First-principles data

crystal	symmetry	case	method	result	measured
Pt3NiCu8	Pmmm	+1.5% uniaxial strain along [100]	DFT-PBEsol	electronic density of states near the Fermi level (within about 0.4 eV) 0.606 states/eV per atom; strain energy per atom 0.882 meV atom⁻¹; longitudinal stress in uniaxial tension (+) or compression (−) 1.621 GPa	-
Hf2Ti3N5	R-3m	+1% biaxial strain in the (0001) plane	DFT-PBE	electronic density of states near the Fermi level (within about 0.2 eV) 0.397 states/eV per atom; strain energy per atom 3.062 meV atom⁻¹; average in-plane stress (tensile positive) 4.835 GPa	-
orthorhombic BeTiCTe	I212121, No. 24	-	DFT-r2SCAN	average volume per atom 18.1 A^3/atom	-
trigonal ordered Mg0.5Zn0.5O	P3m1, No. 156	P3m1 configuration, 17% heteroatomic pairs	optB88-vdW	calculated bandgap energy 1.64 eV	Mg0.5Zn0.5O (alloy, P63mc): band gap = 4.5 eV (film)
orthorhombic MoPt2Si3	Pmc21, No. 26	uniaxially strained by -1.5% along [001]	DFT-PBEsol	electronic density of states near the Fermi level (within about 0.4 eV) 0.203 states/eV per atom; strain energy per atom 3.503 meV atom⁻¹; longitudinal stress in uniaxial tension (+) or compression (−) -5.052 GPa	-
hexagonal Pt6SiGe2	P-6, No. 174	-	DFT-PBE	calculated bandgap energy 0.00 eV	-
h-BN	P63/mmc, No. 194	uniaxially strained by +2% along [1-100]	rev-vdW-DF2	average strain perpendicular to the loading direction -0.162 %	-
NdLaCrGa6	F-43m	-	PET-OMat-S (machine-learned potential)	modulus of rigidity (Hill average) 28.86 GPa; modulus of elasticity (Hill average) 75.83 GPa; single-crystal elastic constant C11 144.9 GPa; single-crystal elastic constant C12 29.41 GPa; single-crystal elastic constant C44 17.42 GPa	-
MoTi2NbN4	P2/m	on the lattice of ZrTi2NbN4	rev-vdW-DF2	calculated bandgap energy 0.00 eV	-
monoclinic In3GaTeSe3	Pm, No. 6	-	PET-MAD-S 1.6+D3(BJ) (machine-learned potential)	lowest zone-center optical phonon frequency (negative if imaginary) 38.61 cm-1	-
Ta2S5	I4/mmm	-	RPBE	electronic density of states near the Fermi level (within about 0.2 eV) 0.437 states/eV per atom	-
orthorhombic ordered GeS0.5Se0.5	Pmc21, No. 26	-	rev-vdW-DF2	average volume per atom 22.3 A^3/atom	-
ZrTa3Si4	Pmmm	on the lattice of NbTa3Si4	DFT-PBE	electronic density of states near the Fermi level (within about 0.2 eV) 0.368 states/eV per atom	-
tetragonal SiO2	I4/mmm, No. 139	+0.5% equibiaxial strain in (001)	MACE-MPA-0 (machine-learned potential)	average volume per atom 17.9 A^3/atom	unstrained SiO2 (P3221): volume = 12.56 Å³/atom (298 K, diffraction)
HfTi2VO8	Pm	-	DFT-PBEsol	max. atomic spin moment ms 0.732 Bohr magnetons	-
2H-AlN	-	uniaxially strained by -0.75% along [11-20]	DFT-PBE	a-axis lattice constant 3.128 Å; lattice constant c 5.024 Å; ρ_calc 3.214 g/cc; mean nearest-neighbour distance 1.897 Å; minimum first-shell distance around Al 1.897 Å; largest Al–ligand distance in the first coordination shell 1.913 Å	unstrained AlN (2H, P63mc): density = 3.26 g/cm³; unstrained AlN (wurtzite, P63mc): a = 3.112 Å (300 K)
Sc2Se2Te	-	free-standing 2D crystal	DFT-r2SCAN	mean nearest-neighbour distance 2.746 Å; thickness t measured between outermost atomic centres 6.434 Å; a-axis lattice constant 3.952 Å; avg. NN distance at the Sc site (6 neighbors) 2.796 Å	-
rhombohedral Cs2Cd2I3Br3	R-3m, No. 166	-	DFT-PBEsol	average volume per atom 37.0 A^3/atom	-
orthorhombic BaSrTi2O6	Amm2, No. 38	+1% equibiaxial strain in (010)	DFT-PBEsol	harmonic average of the effective mass of holes over crystal directions 1.199 m0; strain energy per atom 2.410 meV atom⁻¹; average in-plane stress (tensile positive) 3.225 GPa	-
trigonal Mo4S5SeTe2	P3m1, No. 156	-1.5% equibiaxial strain in (0001)	rev-vdW-DF2	calculated bandgap energy 0.00 eV	-
Li2SrSnS4	I-42m	+2.4% uniaxial strain along [100], other dimensions held	HSE06@PBE	calculated bandgap energy 3.51 eV	unstrained Li2SrSnS4 (I-42m): band gap = 3.1 eV (powder, optical absorption edge)
trigonal GeBiSb3Te7	P3m1, No. 156	-	rev-vdW-DF2	average volume per atom 32.1 A^3/atom	-
Ba2LiScO4	P4/mmm	+1% biaxial strain in the (001) plane	DFT-PBEsol	average volume per atom 17.1 A^3/atom	-
CoFe	C2/m	-	DFT-PBE	average volume per atom 11.4 A^3/atom	CoFe (Pm-3m): volume = 11.66 Å³/atom (diffraction)
hcp La	P63/mmc, No. 194	-	DFT-r2SCAN	electronic density of states near the Fermi level (within about 0.2 eV) 1.888 states/eV per atom; average Fermi velocity 3.557 10⁵ m/s	-
monoclinic GeO2	Cc, No. 9	-	HSE06@PBE	calculated minimum vertical band gap 5.196 eV	GeO2 (rutile, P42/mnm): band gap = 4.68 eV
KCrAs2S7	C2	+0.8% biaxial strain in the (001) plane	DFT-PBEsol	largest S–ligand distance in the first coordination shell 2.391 Å; strain along the (001) plane normal -0.502 %	-
trigonal GeBi2Ga2Te7	P3m1, No. 156	3 GPa	rev-vdW-DF2	average volume per atom 28.0 A^3/atom	-
Bh CoPt	P-6m2, No. 187	-	MACE-MPA-0 (machine-learned potential)	average volume per atom 13.7 A^3/atom	CoPt (P4/mmm): volume = 13.34 Å³/atom (diffraction)
InAlCO	P3m1	-2.4% biaxial strain in the (0001) plane	PET-OMAD-S (machine-learned potential)	strain energy per atom 12.88 meV atom⁻¹; average in-plane stress (tensile positive) -6.620 GPa	-
B2 MgAg	Pm-3m, No. 221	-	DFT (LDA)	average volume per atom 17.0 A^3/atom	volume = 17.64 Å³/atom (diffraction)
WMo3Te8	Imm2	-1% uniaxial strain along [100]	rev-vdW-DF2	largest W–ligand distance in the first coordination shell 2.736 Å; average strain perpendicular to the loading direction 0.194 %	-